{"compound": "Ag4Ni4Ge", "space_group": "I4/mmm, tetragonal", "method": "r2SCAN meta-GGA", "crystallographic density D_x [g/cc]": 9.629, "mean nearest-neighbor separation [angstrom]": 2.543, "cell parameter a [angstrom]": 8.122, "unit-cell parameter c [angstrom]": 3.863, "⟨d_NN⟩ (Ni site, 12-fold coordination) [angstrom]": 2.673}
{"compound": "NbTa2Sb", "space_group": "Ama2, orthorhombic", "method": "r2SCAN meta-GGA", "crystallographic density D_x [g/cc]": 13.06, "mean nearest-neighbor separation [angstrom]": 2.711, "cell parameter a [angstrom]": 5.283, "lattice constant b [angstrom]": 7.450, "unit-cell parameter c [angstrom]": 7.451, "⟨d_NN⟩ (Ta site, 14-fold coordination) [angstrom]": 3.063}
{"compound": "Tl2PbGeBr6", "space_group": "R3", "method": "r2SCAN meta-GGA", "crystallographic density D_x [g/cc]": 5.288, "mean nearest-neighbor separation [angstrom]": 2.877, "cell parameter a [angstrom]": 8.070, "unit-cell parameter c [angstrom]": 19.51, "⟨d_NN⟩ (Ge site, 6-fold coordination) [angstrom]": 2.850}
{"compound": "Al2Ga2In3N7", "space_group": "I-4m2, tetragonal", "method": "HSE06 hybrid DFT", "crystallographic density D_x [g/cc]": 5.947, "mean nearest-neighbor separation [angstrom]": 1.992, "cell parameter a [angstrom]": 3.292, "unit-cell parameter c [angstrom]": 32.78, "⟨d_NN⟩ (N site, 4-fold coordination) [angstrom]": 2.024}
{"compound": "In2CS", "space_group": "I-42d, tetragonal", "method": "r2SCAN meta-GGA", "crystallographic density D_x [g/cc]": 5.478, "mean nearest-neighbor separation [angstrom]": 2.289, "cell parameter a [angstrom]": 5.563, "unit-cell parameter c [angstrom]": 10.72, "⟨d_NN⟩ (In site, 2-fold coordination) [angstrom]": 2.176}
{"compound": "SnW2Se5Te", "space_group": "Cm, monoclinic", "method": "r2SCAN+rVV10", "crystallographic density D_x [g/cc]": 7.830, "mean nearest-neighbor separation [angstrom]": 2.582, "cell parameter a [angstrom]": 17.33, "lattice constant b [angstrom]": 3.468, "unit-cell parameter c [angstrom]": 7.519, "conventional unit-cell parameter β [degrees]": 108.8}
{"compound": "LaLuO3", "space_group": "P-6m2", "method": "r2SCAN meta-GGA", "crystallographic density D_x [g/cc]": 5.998, "mean nearest-neighbor separation [angstrom]": 2.303, "cell parameter a [angstrom]": 6.103, "unit-cell parameter c [angstrom]": 3.106, "⟨d_NN⟩ (Lu site, 6-fold coordination) [angstrom]": 2.272}
{"compound": "Bi3Zn2Ca2Ba2As", "space_group": "Cm, monoclinic", "method": "r2SCAN meta-GGA", "crystallographic density D_x [g/cc]": 6.175, "mean nearest-neighbor separation [angstrom]": 2.939, "cell parameter a [angstrom]": 17.96, "lattice constant b [angstrom]": 4.666, "unit-cell parameter c [angstrom]": 7.625, "conventional unit-cell parameter β [degrees]": 91.16}
{"compound": "In3PtLa", "space_group": "I4mm, tetragonal", "method": "r2SCAN meta-GGA", "crystallographic density D_x [g/cc]": 9.068, "mean nearest-neighbor separation [angstrom]": 2.822, "distance from indium to the closest atom in its first coordination shell [angstrom]": 2.608}
{"compound": "W3Mo5", "space_group": "Cmmm, orthorhombic", "method": "r2SCAN meta-GGA", "crystallographic density D_x [g/cc]": 13.60, "mean nearest-neighbor separation [angstrom]": 2.732, "cell parameter a [angstrom]": 6.321, "lattice constant b [angstrom]": 8.930, "unit-cell parameter c [angstrom]": 4.460, "avg. 1NN shell distance (Mo site) [angstrom]": 2.832}
{"compound": "Be2MgAs2", "space_group": "P-3m1, trigonal", "method": "HSE06 hybrid DFT", "crystallographic density D_x [g/cc]": 4.048, "mean nearest-neighbor separation [angstrom]": 2.381, "cell parameter a [angstrom]": 3.769, "unit-cell parameter c [angstrom]": 6.408, "⟨d_NN⟩ (As site, 4-fold coordination) [angstrom]": 2.295, "experimental value": "a = 3.781 Å (Guinier powder X-ray diffraction)"}
{"compound": "BiSI", "space_group": "P2_1/m, monoclinic", "method": "HSE06+D3", "crystallographic density D_x [g/cc]": 5.735, "mean nearest-neighbor separation [angstrom]": 2.821, "cell parameter a [angstrom]": 6.874, "lattice constant b [angstrom]": 4.169, "unit-cell parameter c [angstrom]": 7.452, "conventional unit-cell parameter β [degrees]": 93.93, "experimental value": "BiSI (paraelectric phase I, Pnma): density 6.75 g/cm³ (X-ray density)"}
{"compound": "Al5Ru", "space_group": "P4/mmm, tetragonal", "method": "r2SCAN meta-GGA", "crystallographic density D_x [g/cc]": 4.287, "mean nearest-neighbor separation [angstrom]": 2.671, "cell parameter a [angstrom]": 2.999, "unit-cell parameter c [angstrom]": 10.17, "⟨d_NN⟩ (Ru site, 12-fold coordination) [angstrom]": 2.689}
{"compound": "Al5In2Sb7", "space_group": "R3m, rhombohedral", "method": "DFT (PBEsol)", "crystallographic density D_x [g/cc]": 4.706, "mean nearest-neighbor separation [angstrom]": 2.689, "cell parameter a [angstrom]": 4.427, "unit-cell parameter c [angstrom]": 75.88, "⟨d_NN⟩ (Al site, 4-fold coordination) [angstrom]": 2.687}
{"compound": "In4SSe3Te2", "space_group": "R3m", "method": "r2SCAN+D3(BJ)", "crystallographic density D_x [g/cc]": 6.113, "mean nearest-neighbor separation [angstrom]": 2.749, "cell parameter a [angstrom]": 4.014, "unit-cell parameter c [angstrom]": 57.44, "avg. 1NN shell distance (In site) [angstrom]": 2.819}
{"compound": "InLaC", "space_group": "P4/nmm, tetragonal", "method": "r2SCAN meta-GGA", "crystallographic density D_x [g/cc]": 5.967, "mean nearest-neighbor separation [angstrom]": 2.690, "cell parameter a [angstrom]": 3.913, "unit-cell parameter c [angstrom]": 9.658, "⟨d_NN⟩ (C site, 4-fold coordination) [angstrom]": 2.457}
{"compound": "Sn3AgEu", "space_group": "I4mm, tetragonal", "method": "DFT (PBEsol)", "crystallographic density D_x [g/cc]": 7.667, "mean nearest-neighbor separation [angstrom]": 2.871, "cell parameter a [angstrom]": 4.917, "unit-cell parameter c [angstrom]": 11.04, "⟨d_NN⟩ (Eu site, 17-fold coordination) [angstrom]": 3.722}
{"compound": "Hg2Cd2S3Te", "space_group": "Pc, monoclinic", "method": "r2SCAN meta-GGA", "crystallographic density D_x [g/cc]": 6.328, "mean nearest-neighbor separation [angstrom]": 2.585, "cell parameter a [angstrom]": 7.018, "lattice constant b [angstrom]": 7.416, "unit-cell parameter c [angstrom]": 11.07, "conventional unit-cell parameter β [degrees]": 129.3}
{"compound": "double perovskite Sr2AlTaO6", "space_group": "Fm-3m", "system": "+3% biaxial strain in the (110) plane", "method": "r2SCAN meta-GGA", "crystallographic density D_x [g/cc]": 6.463, "mean nearest-neighbor separation [angstrom]": 2.104, "distance from oxygen to the closest atom in its first coordination shell [angstrom]": 1.927, "first-shell O bond distance (max.) [angstrom]": 2.013, "(110) out-of-plane strain [%]": -1.686}
{"compound": "L21 InPd2Mn", "system": "+1.5% biaxial strain parallel to (001)", "method": "r2SCAN meta-GGA", "crystallographic density D_x [g/cc]": 9.769, "mean nearest-neighbor separation [angstrom]": 2.765, "distance from palladium to the closest atom in its first coordination shell [angstrom]": 2.765, "first-shell Pd bond distance (max.) [angstrom]": 2.765, "(001) out-of-plane strain [%]": -2.590}
{"compound": "AlRbCl6", "space_group": "P1, triclinic", "method": "r2SCAN meta-GGA", "crystallographic density D_x [g/cc]": 2.015, "mean nearest-neighbor separation [angstrom]": 2.287, "cell parameter a [angstrom]": 5.997, "lattice constant b [angstrom]": 6.676, "unit-cell parameter c [angstrom]": 6.960, "nearest-neighbor distance averaged over Cl atoms [angstrom]": 2.121}
{"compound": "BiSc2As", "space_group": "R-3m, rhombohedral", "method": "r2SCAN meta-GGA", "crystallographic density D_x [g/cc]": 6.554, "mean nearest-neighbor separation [angstrom]": 2.822, "cell parameter a [angstrom]": 4.026, "unit-cell parameter c [angstrom]": 20.24, "⟨d_NN⟩ (Bi site, 6-fold coordination) [angstrom]": 2.984}
{"compound": "LaRb3F6", "space_group": "C2/m, monoclinic", "method": "r2SCAN meta-GGA", "crystallographic density D_x [g/cc]": 3.724, "mean nearest-neighbor separation [angstrom]": 2.457, "cell parameter a [angstrom]": 11.75, "lattice constant b [angstrom]": 6.830, "unit-cell parameter c [angstrom]": 6.875, "conventional unit-cell parameter β [degrees]": 124.6}
{"compound": "Ga2Se3", "space_group": "Cm", "method": "HSE06 hybrid DFT", "crystallographic density D_x [g/cc]": 4.417, "mean nearest-neighbor separation [angstrom]": 2.373, "cell parameter a [angstrom]": 17.06, "lattice constant b [angstrom]": 3.866, "unit-cell parameter c [angstrom]": 9.448, "conventional unit-cell parameter β [degrees]": 114.7}